r2SCAN gives the (001) surface plane of CsBF4 (cesium fluoborate) (space group Pnma, #62) (11.5 Å film) an ionization energy of 8.91 eV.
HSE06 predicts that ilmenite-type zinc tin trioxide(11-20) (space group R-3, #148) (10.6 Å film) has a computed band gap of 3.10 eV. Measurements on bulk ZnSnO3 (R-3) find an optical gap of 3.7 eV (at an unstated temperature, by optical absorption).
r2SCAN predicts that the (110) surface of Au3Sn2Bi2 (space group C2/m) (8.1 Å film) has a surface energy of 0.46 J/m².
HSE06 gives Ga2Si2O7 (space group P21/c, #14) a computed smallest direct gap of 5.844 eV.
HSE06 predicts that the (111) surface of Se (space group Pm-3m) (6.4 Å film) (remark: doubtful) has a work function of 5.18 eV. In the lab, Se (gray, P3121) shows a work function of 5.9 eV (listed as electronic, not thermal, work function).
rVV10 gives a neutral hydrogen interstitial defect (H_i) in AuSb2F12 (space group P-1, #2) (30-atom cell) (remark: doubtful: the average over energy may be far from the value at the Fermi level itself, and can even change the other way) a density of states within about 0.4 eV of the Fermi level of 0.220 states/eV per atom.
BEEF-vdW predicts that Ni4Ru(010) (space group Immm, #71) (3.5 Å film) (remark: doubtful: it includes the strain energy of another functional's geometry) has a surface energy of 2.27 J/m².
PBEsol predicts that the (10-10) surface of ScTiNi (space group P-62m) (9.1 Å film) has a density of states within about 0.2 eV of the Fermi level of 1.128 states/eV per atom.
r2SCAN predicts that a neutral vacancy on the zinc sublattice (V_Zn) (site 1 of 2) in Zn2Ca5Sb (space group Fmmm, #69) (32-atom cell) has a mean outward shift of the defect site's first shell of neighbours of 0.022 Å and a largest shift of a host atom of 0.078 Å.
vdW-DF3-opt1 predicts that In3Se(11-20) (space group R-3m, #166) (7.8 Å film) (remark: doubtful: it includes the strain energy of another functional's geometry) has a surface energy of 0.46 J/m².
PBEsol predicts that Ga2In3PSb4(100) (space group Imm2, #44) (6.6 Å film) has a work function of 4.62 eV.
PET-MAD-S 1.6 (machine-learned potential) predicts that the (11-20) surface of ZnSe (space group R3m) (8.0 Å film) has a surface energy of 0.40 J/m². When ZnSe (F-43m) is measured, the surface energy is 0.6 J/m² ((110) face, fracture energy, fracture experiments).
HSE06 predicts that GaTi2C(11-20) (space group R-3m, #166) (7.6 Å film) has a density of states within about 0.2 eV of the Fermi level of 0.419 states/eV per atom.
r2SCAN predicts that neutral antisite yttrium on the magnesium sublattice (Y_Mg) (site 1 of 3) in Y4Mg5Ca (space group P4/mmm, #123) (40-atom cell) has a density of states within about 0.4 eV of the Fermi level of 0.985 states/eV per atom.
r2SCAN+SOC gives Pt substituting for Au in YAuAl (space group Pnma) (1 in 8) (remark: doubtful: it includes the strain energy of another functional's geometry) a substitution energy of -0.92 eV.
r2SCAN predicts that neutral antisite calcium on the zinc sublattice (Ca_Zn) in ZnCa2BaSe4 (space group Cmcm, #63) (32-atom cell) has a mean outward shift of the defect site's first shell of neighbours of 0.204 Å and a largest shift of a host atom of 0.300 Å.
r2SCAN gives a substitutional arsenic impurity at the phosphorus site (As_P) in Ba5SbP2 (space group Fmmm, #69) (1 in 8) a lattice constant a of 12.60 Å, a lattice constant b of 12.61 Å, a lattice constant c of 15.41 Å, a mean distance from the doped site to its 8 nearest neighbours of 3.370 Å and a change in volume per atom of 0.530 %.
PBEsol predicts that a thin film exposing the (100) face of TiSc4As5 (about 8 Å thick ({310} on the underlying cubic axes), with Hf for the outermost Sc) has a computed band gap of 0.00 eV.
r2SCAN gives Al6Ga2Fe(10-10) (space group P-62m, #189) (6.1 Å film) a computed band gap of 0.00 eV.
PBEsol gives CoFeMn2(100) (space group I-4m2, #119) (3.5 Å film) a spin polarisation near the Fermi level of -13.21 %.
r2SCAN predicts that SnCu2P2(10-11) (space group P-3m1, #164) (8.8 Å film) has a work function of 4.50 eV.
r2SCAN+rVV10 predicts that a substitutional titanium impurity at the aluminum site (Ti_Al) in delafossite copper aluminum dioxide (space group R-3m, #166) (1 in 16) (remark: doubtful: it includes the strain energy of another functional's geometry) has a substitution energy of 1.37 eV.
PBEsol gives a substitutional phosphorus impurity at the oxygen site (P_O) (6-fold site) in A-type yttrium sesquioxide (space group P-3m1, #164) (1 in 27) a net spin moment of the cell of 1 μB and a largest spin moment on one atom of 0.496 μB.
LDA predicts that the (100) surface of HfGaAl (space group P4/nmm) (9.6 Å film) has a density of states within about 0.2 eV of the Fermi level of 0.602 states/eV per atom.
PBEsol gives a substitutional oxygen impurity at the nitrogen site (O_N) (site 1 of 5) in Al3Ga3N5P (space group Cm, #8) (1 in 15) a substitution energy of -1.00 eV.
HSE06 gives BiPbSbO6 (space group P312, #149) a bulk modulus of 96 GPa.
PET-OMat-S (machine-learned potential) gives a substitutional scandium impurity at the niobium site (Sc_Nb) (14-fold site) in Mo3W2Nb4 (space group P-3m1, #164) (1 in 16) a substitution energy of 0.95 eV.
PBEsol predicts that a neutral vacancy on the copper sublattice (V_Cu) in AlCu2Mn Heusler alloy (32-atom cell) has a mean outward shift of the defect site's first shell of neighbours of -0.090 Å and a largest shift of a host atom of 0.102 Å.
vdW-DF2 gives Al3InP2Sb2(11-20) (space group R3m, #160) (10.5 Å film) (remark: doubtful: it includes the strain energy of another functional's geometry) a surface energy of 0.51 J/m².
vdW-DF2 predicts that a neutral vacancy on the bismuth sublattice (V_Bi) in CaMg2PBi (space group P3m1, #156) (45-atom cell, from the pure elements) (remark: doubtful: it includes the strain energy of another functional's geometry) has a formation energy of 1.96 eV.
HSE06 gives HfLaBa2O6 (space group C2/m, #12) a density of states within about 0.4 eV of the Fermi level of 0.795 states/eV per atom.
TM gives Ti substituting for W in Ba2WO5 (space group Pnma) (1 in 4) a computed widest gap near the Fermi level of 1.941 eV and a computed gap between filled and empty levels of 0.737 eV. When undoped Ba2WO5 (Pnma) is measured, the band gap is 3.9 eV (powder, UV-vis diffuse reflectance).